Computed values

## Ni3H2Se (P4/nmm)
r2SCAN results
remark: the magnetic order is undecided
largest atomic moment: 0.22 μB
magnetisation: 0.08 T
size of the spin polarisation at Fermi level: 8 %
lead of parallel spins over the best other order: 0.5 meV per magnetic atom

## FeCoB2 (Pmc21)
PBEsol results
largest atomic moment: 0.96 μB
magnetisation: 0.39 T
size of the spin polarisation at Fermi level: 69 %
lead of parallel spins over the best other order: 19 meV per magnetic atom

## Be2NiFe (P4/mmm)
r2SCAN results
largest atomic moment: 2.37 μB
magnetisation: 0.68 T
size of the spin polarisation at Fermi level: 39 %
lead of parallel spins over the best other order: 34 meV per magnetic atom

## Ni8FeMn (P4/m)
r2SCAN results
largest atomic moment: 3.55 μB
magnetisation: 1.31 T
size of the spin polarisation at Fermi level: 66 %
lead of parallel spins over the best other order: 37 meV per magnetic atom

## perovskite YTiO3 (Pnma)
r2SCAN+U results
largest atomic moment: 0.68 μB
magnetisation: 0.20 T
lead of parallel spins over the best other order: 5 meV per magnetic atom
experiment: ordered moment = 0.753 μB (for Ti, the component along the 7.6 Å axis, at 2 K, by neutron diffraction, on a powder), saturation moment per atom = 0.16 μB (orthorhombic GdFeO3-type perovskite, single crystal, magnetometry)

## Ir2MoO6 (P42/mnm)
r2SCAN+U results
largest atomic moment: 1.00 μB
magnetisation: 0.00 T
size of the spin polarisation at Fermi level: 0.00 %
lead of parallel spins over the best other order: -16 meV per magnetic atom

## Mn2Ge (Pnma)
r2SCAN results
largest atomic moment: 3.78 μB
magnetisation: 0.00 T
size of the spin polarisation at Fermi level: 0.00 %
lead of parallel spins over the best other order: -41 meV per magnetic atom

## Mo2Si2O7 (P-31m)
r2SCANh results
largest atomic moment: 1.20 μB
magnetisation: 0.00 T

## Pt3ZnCu4O8 (C2/m)
r2SCAN+U results
largest atomic moment: 0.67 μB
magnetisation: 0.00 T
lead of parallel spins over the best other order: -10 meV per magnetic atom

## Cr2B3 (Cmcm)
r2SCAN results
largest atomic moment: 1.70 μB
magnetisation: 0.00 T
size of the spin polarisation at Fermi level: 0.00 %

## PtNi3Co4 (P4/mmm)
r2SCAN results
largest atomic moment: 2.05 μB
magnetisation: 1.32 T
size of the spin polarisation at Fermi level: 56 %
lead of parallel spins over the best other order: 49 meV per magnetic atom

## nickel(II) pyrovanadate (C2/m)
r2SCAN+U results
largest atomic moment: 1.70 μB
magnetisation: 0.00 T
lead of parallel spins over the best other order: -1 meV per magnetic atom

## Cr2InTe4 (Fd-3m)
r2SCAN results
largest atomic moment: 3.45 μB
magnetisation: 0.39 T
size of the spin polarisation at Fermi level: 76 %
lead of parallel spins over the best other order: 58 meV per magnetic atom

## Ni2CoFe (P4/mmm)
r2SCAN results
largest atomic moment: 3.04 μB
magnetisation: 1.60 T
size of the spin polarisation at Fermi level: 54 %
lead of parallel spins over the best other order: 127 meV per magnetic atom

## Ni3MnO6 (R3)
r2SCANh results
largest atomic moment: 2.50 μB
magnetisation: 0.13 T
lead of parallel spins over the best other order: -58 meV per magnetic atom

## VZrGe (I4/mmm)
r2SCAN results
largest atomic moment: 1.26 μB
magnetisation: 0.00 T
size of the spin polarisation at Fermi level: 0.00 %
lead of parallel spins over the best other order: -48 meV per magnetic atom

## YMn2H (C2/m)
r2SCAN results
largest atomic moment: 4.04 μB
magnetisation: 0.00 T
size of the spin polarisation at Fermi level: 0.00 %
lead of parallel spins over the best other order: -195 meV per magnetic atom

## V2TiCrRbO8 (P-1)
r2SCAN+U results
largest atomic moment: 2.40 μB
magnetisation: 0.39 T
lead of parallel spins over the best other order: 2 meV per magnetic atom

## Nb2LaO6 (Pmma)
r2SCAN results
remark: the magnetic order is undecided
largest atomic moment: 0.10 μB
magnetisation: 0.04 T
size of the spin polarisation at Fermi level: 52 %
lead of parallel spins over the best other order: 3 meV per magnetic atom

## Ni13O14 (R-3)
r2SCAN results
largest atomic moment: 1.60 μB
magnetisation: 0.00 T
size of the spin polarisation at Fermi level: 100 %
lead of parallel spins over the best other order: -111 meV per magnetic atom

## VNbLaSrO6 (Pc)
r2SCAN+U results
largest atomic moment: 2.02 μB
magnetisation: 0.00 T
lead of parallel spins over the best other order: -39 meV per magnetic atom

## Lu2Cu2O5 (Pna21)
r2SCAN results
largest atomic moment: 0.64 μB
magnetisation: 0.00 T
lead of parallel spins over the best other order: -1 meV per magnetic atom

## Co4MnTa (P3m1)
r2SCAN results
largest atomic moment: 3.41 μB
magnetisation: 1.47 T
size of the spin polarisation at Fermi level: 27 %
lead of parallel spins over the best other order: 36 meV per magnetic atom

## MoNbO2F6 (C2)
r2SCAN+U+rVV10 results
largest atomic moment: 0.43 μB
magnetisation: 0.00 T
lead of parallel spins over the best other order: -1 meV per magnetic atom

## ordered Li3HfZr2.5Ti0.5Ni4In3Pb (Cm)
HSE06 results
largest atomic moment: 0.77 μB
magnetisation: 0.01 T

## Zr3B3N (R3m)
r2SCAN results
remark: the magnetic order is undecided
largest atomic moment: 0.05 μB
magnetisation: 0.02 T
size of the spin polarisation at Fermi level: 67 %

## Ti3Mn5Ge2O20 (P2/m)
r2SCAN+U results
largest atomic moment: 2.60 μB
magnetisation: 0.00 T
lead of parallel spins over the best other order: -6 meV per magnetic atom

## CrIr2V3O12 (Imma)
r2SCAN+U results
remark: the magnetic order is undecided
largest atomic moment: 2.39 μB
magnetisation: 0.14 T
lead of parallel spins over the best other order: 0.0 meV per magnetic atom

## SnMnZnN3 (C222)
r2SCAN results
largest atomic moment: 2.89 μB
magnetisation: 0.00 T
lead of parallel spins over the best other order: -7 meV per magnetic atom

## GaIn8Mo2 (P4/mmm)
r2SCAN results
largest atomic moment: 0.41 μB
magnetisation: 0.00 T
size of the spin polarisation at Fermi level: 30 %

## TiBeBO4 (Aea2)
r2SCAN+U results
largest atomic moment: 0.61 μB
magnetisation: 0.00 T
lead of parallel spins over the best other order: -110.7 meV per magnetic atom

## Heusler Fe2TiSn (Fm-3m)
r2SCAN+rVV10 results
largest atomic moment: 2.14 μB
magnetisation: 0.00 T
size of the spin polarisation at Fermi level: 0.00 %